Crystal  Space group  System  experiment  Theory  Remark  Result
ordered Cd0.2Mg0.8O  I-4m2  -  -  PET-OMat-S (machine-learned potential)  -  volume 13.1 Å³/atom
TiCoSi  P-62m  -0.5% equibiaxial strain in (0001)  -  DFT-PBE  without LO-TO splitting  highest zone-center phonon 437 cm-1
LiSn2As2  R-3m  -  -  DFT-PBEsol  -  density of states within about 0.2 eV of the Fermi level 0.302 states/eV per atom
VReS4  P-6m2  -1.5% equibiaxial strain in (0001)  -  DFT (LDA)  -  theoretical band gap 0.00 eV
hexagonal-diamond Ge  P63/mmc  -1.5% uniaxial strain along [11-20]  -  DFT-PBE  -  lowest optical phonon at the zone centre (negative if imaginary) 51.10 cm⁻¹
NbAs  I41md  +2.4% equibiaxial strain in (001)  unstrained NbAs (I41md): volume = 17.39 Å³/atom (diffraction)  DFT-PBEsol  -  volume 17.6 Å³/atom
NbVN2  P-6m2  -  -  DFT-PBEsol  -  volume 9.6 Å³/atom
In4Ga3As7  R3m  ordered, space group R3m, 29% unlike pairs  -  SevenNet-l3i5 (machine-learned potential)  -  formation energy -0.26 eV/atom
Re3B  Cmcm  under 5 GPa  -  DFT (r2SCAN)  -  density of states within about 0.2 eV of the Fermi level 0.526 states/eV per atom
AgIn  P-6m2  +1% uniaxial strain along [11-20]  -  DFT-PBEsol  -  volume 20.0 Å³/atom
SnSSe  P2/m  +3% uniaxial strain along [001]  -  r2SCAN+D3(BJ)-ATM  -  volume 25.3 Å³/atom
Ge3Pb2C3  P3m1  -  -  DFT-PBE  -  formation energy 0.46 eV/atom
LiTa2O5  Pnma  -  -  TPSS  doubtful: it includes the strain energy of another functional's geometry  formation energy -2.50 eV/atom
ordered AlTe0.5Se0.25S0.25  P3m1  -1.6% equibiaxial strain in (0001)  -  PBE0@PBE  -  theoretical smallest direct gap 2.678 eV
Cs2TlBiBr6  Fm-3m  -  -  revPBE  -  theoretical band gap 1.77 eV
WS2  -  sheet, +0.75% biaxial strain in its plane  -  hybrid DFT (HSE06)  -  ionization potential 6.07 eV
Cu2Se  Pn-3m  under 4.5 GPa  Cu2Se (fluorite, Fm-3m) at ambient pressure: band gap = 1.2 eV (300 K, direct, uncertain)  hybrid DFT (HSE06)  -  theoretical smallest direct gap 2.769 eV
Ti3GeO8  Cmmm  +1.2% biaxial strain in the (010) plane  -  rigid-ion Morse (force field)  -  energy relative to the unstrained cell 4.960 meV/atom; mean in-plane stress, positive in tension 6.353 GPa
In2GaN3  I-4m2  -  -  MACE-MPA-0 (machine-learned potential)  -  volume 14.5 Å³/atom
PbBeS2  R-3m  -  -  DFT-PBE  -  density of states within about 0.2 eV of the Fermi level 0.074 states/eV per atom
Li4H3O3I  P21/m  -  -  LAK  doubtful: it includes the strain energy of another functional's geometry  formation energy -1.70 eV/atom
Sr2Si  Pnma  -  -  PBE0@PBE  -  theoretical smallest direct gap 1.402 eV
defect chalcopyrite ZnIn2Se4  -  +2% equibiaxial strain in (001)  unstrained ZnIn2Se4 (defect chalcopyrite, I-4): a = 5.711, c = 11.42 Å (298 K), density = 5.44 g/cm³  DFT-PBE  -  lattice constant a 5.926 Å; lattice constant c 11.54 Å; density 5.006 g/cm³; mean distance to the nearest neighbour 2.552 Å; shortest distance from In to its first shell of neighbours 2.640 Å; longest distance from In to its first shell of neighbours 2.650 Å
EuAgAs  P63/mmc  -  volume = 23.86 Å³/atom (diffraction)  DFT-PBE  -  volume 23.8 Å³/atom